First-principles data

| crystal | space group | system | method | remark | result | experiment |
|---|---|---|---|---|---|---|
| half-Heusler PbPtHf | - | - | DFT-LDA | - | lowest optical phonon at the zone centre (negative if imaginary) 134.3 cm⁻¹ | - |
| monoclinic SrCF | C2/m, No. 12 | - | SevenNet-l3i5 (machine-learned potential) | - | formation energy -2.01 eV per atom | - |
| hexagonal ordered Hf₀.₅Zr₀.₅CuGa | P6̄m2, No. 187 | +0.5% [0001] uniaxial strain | BEEF-vdW | - | volume 16.7 Å³ per atom | - |
| monoclinic SbGa₃P₂As₂ | Cm, No. 8 | - | r²SCAN | - | density of states within about 0.2 eV of the Fermi level 0.046 states/eV per atom | - |
| trigonal ordered MoReS₁.₅Te₂.₅ | P3m1, No. 156 | under 1 GPa pressure | r2SCAN+rVV10 | - | density of states within about 0.4 eV of the Fermi level 0.360 states/eV per atom; spin polarisation near the Fermi level 26.30 %; largest spin moment on one atom 0.722 μB | - |
| orthorhombic CuBa₂O₃ | Immm, No. 71 | (001) in-plane biaxial strain of -0.8% | PET-OMAD-S (machine-learned potential) | - | energy relative to the unstrained cell 1.062 meV/atom; mean in-plane stress, positive in tension -1.268 GPa | - |
| tetragonal Pd₈Mo | I4/mmm, No. 139 | (001) in-plane biaxial strain of -1.5% | MEAM (force field) | - | volume 14.6 Å³ per atom | - |
| monoclinic TiSnSSe₃ | Pm, No. 6 | - | r2SCAN+rVV10 | - | density 5.052 g/cm³; mean distance to the nearest neighbour 2.550 Å; lattice constant a 6.069 Å; lattice constant b 3.631 Å; lattice constant c 6.498 Å; β of the conventional cell 90.99 ° | - |
| BaFeCoP2 | F222 | - | HSE | - | density of states within about 0.4 eV of the Fermi level 0.292 states/eV per atom | - |
| Sn4GeTe5 | I4/mmm | -1.5% uniaxial strain along [001] | MS0 | - | volume 29.9 Å³ per atom | - |
| cubic TaNiSr₂O₆ | Fm3̄m, No. 225 | NM calculation | optB88-vdW | - | density of states within about 0.4 eV of the Fermi level 0.301 states/eV per atom; energy relative to the ferromagnetic start 134.0 meV per Ni atom | - |
| orthorhombic GaCd₃Sr₄ | Pmm2, No. 25 | - | r²SCAN | - | volume 34.2 Å³ per atom | - |
| In4Al2P5As | P3m1 | +1.6% biaxial strain in the (0001) plane, other dimensions held | HSE | - | theoretical smallest direct gap 1.456 eV; hole mass (harmonic mean over directions) 0.264 m_e; energy relative to the unstrained cell 6.654 meV/atom; mean in-plane stress, positive in tension 2.670 GPa | - |
| anti-La2O3-type Mg₃N₂ | - | (112̄0) in-plane biaxial strain of -3% | TM | - | theoretical band gap 1.90 eV | unstrained Mg3N2 (Ia-3): band gap 2.8 eV |
| TiMo3Ge8 | Pm | - | GGA-PBEsol | - | density of states within about 0.4 eV of the Fermi level 0.414 states/eV per atom | - |
| orthorhombic ordered LaScHf₀.₅Zr₀.₅Pt₂ | C222, No. 21 | - | HSE | - | theoretical band gap 0.00 eV | - |
| orthorhombic In₃B₂As₅ | Imm2, No. 44 | - | GAM | - | volume 22.8 Å³ per atom | - |
| tetragonal SnNiPd₆ | P4/mmm, No. 123 | - | r²SCAN | - | density of states within about 0.2 eV of the Fermi level 1.260 states/eV per atom | - |
| D022 AlNi₃ | - | - | BEEF-vdW | - | formation energy -0.41 eV per atom | AlNi3 (Pm-3m): formation enthalpy -160 kJ/mol (give or take 0.017, at room temperature, by solution calorimetry) |
| orthorhombic PbSiCSn | Pmm2, No. 25 | - | GGA-PBEsol | - | formation energy 0.64 eV per atom | - |
| Gd3In3Si | Imm2 | - | GGA-PBEsol | - | volume 25.3 Å³ per atom | - |
| monoclinic MgSiO₃ | P2₁/c, No. 14 | (100) in-plane biaxial strain of +2% | GGA-PBEsol | - | volume 10.8 Å³ per atom | unstrained MgSiO3 (Pbca): volume 10.41 Å³/atom (diffraction) |
| monoclinic MnSbS₂Br | C2/m, No. 12 | (001) in-plane biaxial strain of -1% | DFT-LDA | - | largest spin moment on one atom 4.642 μB; energy relative to the unstrained cell 1.459 meV/atom; mean in-plane stress, positive in tension -1.108 GPa | - |
| monoclinic ZnN₆ | C2, No. 5 | (001) in-plane biaxial strain of -3% | DD-r2SCANH | - | theoretical band gap 6.57 eV | - |
| hexagonal NpN | P6₃mc, No. 186 | - | r2SCAN+SOC | doubtful: it includes the strain energy of another functional's geometry | energy relative to the rocksalt structure 117.7 meV/atom | - |
| orthorhombic YbI₂ | Pnma, No. 62 | - | MGGAC | - | mean electron effective mass 0.51 electron masses | - |
| trigonal Zr₂O | P3̄m1, No. 164 | - | GGA-PBEsol | - | density of states within about 0.2 eV of the Fermi level 0.335 states/eV per atom; mean Fermi velocity 4.595 10⁵ m/s; shear modulus (Hill average) 89.46 GPa; Young's modulus (Hill average) 229.1 GPa; elastic constant C11 307.6 GPa; elastic constant C12 95.17 GPa | - |
| monoclinic AlRu₃Co₄ | Cm, No. 8 | - | GGA-PBEsol | - | theoretical band gap 0.00 eV | - |
| monoclinic RbSbF₄ | C2, No. 5 | using the CsSbF₄ cell parameters | HSE | - | mean electron effective mass 1.42 electron masses | - |
| trigonal CaBa₂S₃ | P3̄m1, No. 164 | using the Ba₂SrS₃ cell parameters | GGA-PBEsol | - | theoretical smallest direct gap 2.370 eV | - |
| monoclinic ordered ZnS₀.₅Se₀.₂₅Te₀.₂₅ | Pm, No. 6 | (001) in-plane biaxial strain of -1.6% | GGA-PBEsol | - | theoretical smallest direct gap 0.601 eV | - |
| orthorhombic Ag₂BaSiTe₃Se | Cmm2, No. 35 | - | DFT-LDA | doubtful: it includes the strain energy of another functional's geometry | formation energy -0.50 eV per atom | - |